Crystal	Symmetry	Case	Theory	Remark	Result	experiment
ZnNi5Sc4	#123	(110) slab, 4.4 Å thin film	DFT-PBEsol	-	workfunction 3.57 eV	-
Cu4Ni3	#139	V_Ni⁰ defect (next to 8 Cu and 4 Ni), periodic cell with 35 atoms	DFT-r2SCAN	-	density of electronic states g(E) within roughly 0.4 eV on either side of the Fermi level 0.704 states/eV per atom; spin polarization around the Fermi energy -44.61 %; total spin magnetic moment of the cell 6.9 Bohr magnetons; maximum local spin moment 0.675 Bohr magnetons	-
Ni2FeS4	#141	Ge_Ni defect, site fraction 1/8	AM05	-	density of electronic states g(E) within roughly 0.4 eV on either side of the Fermi level 0.568 states/eV per atom	-
ordered InP0.375As0.625	#160	As_P⁰ defect (site 2 of 3), periodic cell with 48 atoms	DFT-r2SCAN	-	average outward displacement of the defect's nearest neighbors 0.059 Å; maximum host-atom displacement 0.061 Å	-
BiZnPd6	#123	V_Bi⁰ defect, vs. pure elements, 32 atoms/cell	DFT-r2SCAN	-	ΔEf 2.66 eV	-
Mo2W3Nb	#74	(110) slab, 6.1 Å thin film	DFT-r2SCAN	-	workfunction 3.92 eV	-
UVC2	Pnma	(100) surface, 5.5 Å film	PBEsol+SOC	-	γ_surf 3.40 J m-2	-
Cu4TiHf2Si4	#12	V_Cu⁰ defect, vs. pure elements, 33 atoms/cell	PET-OMat-S (machine-learned potential)	-	ΔEf 0.84 eV	-
ordered Ta0.5Nb0.5CuAl	#38	Nb_Al⁰ defect (next to 2 Al, 4 Cu, 3 Nb and 3 Ta), vs. pure elements, 36 atoms/cell	DFT-HSE06	doubtful: it includes the strain energy of another functional's geometry	ΔEf 1.66 eV	-
Sc3NiGa3Ge2	P-62m	(10-10) surface, 22.9 Å film	SevenNet-0 (machine-learned potential)	-	γ_surf 0.98 J m-2	-
KAsSe2	#9	S_Se defect (site 2 of 4), site fraction 1/16	B1WC	-	calculated maximum gap around the Fermi energy 2.444 eV; calculated ε(lowest unoccupied) − ε(highest occupied) 2.444 eV	-
CdTlCl3	#74	Hg_Tl defect, site fraction 1/6	AM05	-	total spin magnetic moment of the cell 0.999 Bohr magnetons; maximum local spin moment 0.401 Bohr magnetons	-
W3Mo2S5Se5	Cm	sheet, 1 layer	r2SCAN+D3(BJ)	-	formation enthalpy -0.76 eV/atom	-
ordered Sn0.5Si3Ge2.5C	#1	-	HSEsol	-	density of electronic states g(E) within roughly 0.4 eV on either side of the Fermi level 0.070 states/eV per atom	-
Co2Rh7	#162	V_Co⁰ defect, in the rhodium-rich limit, using a cell of 27 atoms	DFT-r2SCAN	not the ground state	ΔEf 1.97 eV	-
In3Au3S3Te2Se	#8	-	GAM	-	calculated band gap 0.00 eV	-
Al2AgCo	#164	(10-10) slab, 9.8 Å thin film	PBEsol+SOC	-	density of electronic states g(E) within roughly 0.2 eV on either side of the Fermi level 0.548 states/eV per atom; maximum local spin moment 0.775 Bohr magnetons; magnitude of the largest atomic orbital magnetic moment 0.060 Bohr magnetons	-
Sc6PdSi2	P31m	neutral Si vacancy, 27-atom cell	DFT (LDA)	-	density of electronic states g(E) within roughly 0.4 eV on either side of the Fermi level 1.360 states/eV per atom	-
Al2YbSi2	#164	-	DFT-r2SCAN	-	unit cell dimension a 4.137 Å; lattice parameter c 6.775 Å; D_calc 4.683 g/cm^3; average nearest-neighbor distance ⟨dNN⟩ 2.588 Å; closest atom–atom distance 2.497 Å	a = 4.144, c = 6.915 Å (295 K, powder X-ray diffraction)
La3Ir8In	R3m	Ga substituting for In, 1 in 4	DFT-r2SCAN	-	density of electronic states g(E) within roughly 0.4 eV on either side of the Fermi level 0.819 states/eV per atom	-
SnHgSe2	R3m	sheet, 1 layer	r2SCAN+D3(BJ)	-	cleavage energy 0.33 J m-2	-
PbIr4Ge3	#6	-	DFT-r2SCAN	-	cell volume per atom 17.3 Å3/atom	-
Ni2PdPtSi2	#99	Ni_Pt⁰ defect, vs. pure elements, 24 atoms/cell	rVV10	doubtful: it includes the strain energy of another functional's geometry	ΔEf 0.42 eV	-
Mg4RbSb3	#123	V_Mg⁰ defect, vs. pure elements, 32 atoms/cell	DFT-PBEsol	-	ΔEf 2.13 eV	-
HfGeO4	I41/amd	-	DFT (LDA)	doubtful: it includes the strain energy of another functional's geometry	formation enthalpy -2.99 eV/atom	-
SnY2Te4	#2	Pb_Sn defect, site fraction 1/5	DFT-r2SCAN	-	unit cell dimension a 4.416 Å; b 7.643 Å; lattice parameter c 8.583 Å; avg. dopant–NN distance (6 neighbors) 3.242 Å; ΔV_atom/V_atom 0.536 %	-
AuRa2O3	#71	-	DFT-PBEsol	-	formation enthalpy -1.78 eV/atom	-
AlPt7	#225	Hg_Al defect, site fraction 1/4	DFT-PBEsol	-	substitution energy 2.38 eV	-
Pd2HfTe6	#164	-	optB88-vdW	-	density of electronic states g(E) within roughly 0.4 eV on either side of the Fermi level 0.472 states/eV per atom	-
ordered BaAs2.5P0.5	#8	-	B3PW91	-	mixing enthalpy with respect to C2/m BaP3 and C2/m BaAs3 6.245 meV/atom	-
ordered GaAs0.5Sb0.5	#122	Se_As defect, site fraction 1/8	DFT-r2SCAN	-	unit cell dimension a 5.944 Å; lattice parameter c 11.80 Å; avg. dopant–NN distance (4 neighbors) 2.586 Å; ΔV_atom/V_atom 1.506 %	-
HgCd5S2Te4	#156	As_Te defect (site 4 of 4), site fraction 1/12	PBE0	-	calculated maximum gap around the Fermi energy 0.737 eV; calculated ε(lowest unoccupied) − ε(highest occupied) 0.000 eV	-